When BeZnSe2 (space group Cm) is calculated with DFT (r2SCAN), the volume is 20 Å³/atom.

When Nb2Au (space group P4/nmm) is calculated with MS-PBEl, the volume is 18 Å³/atom.

We ran r2SCAN-L on B8 AlAs (-2.4% biaxial strain in the (0001) plane) and found that its volume is 18 Å³/atom. When unstrained AlAs (F-43m) is measured, the volume is 22.67 Å³/atom (diffraction).

We ran MACE-MPA-0 (machine-learned potential) on CdZn4O5 (space group R3m) (+2% biaxial strain in the (0001) plane) and found that its volume is 14 Å³/atom.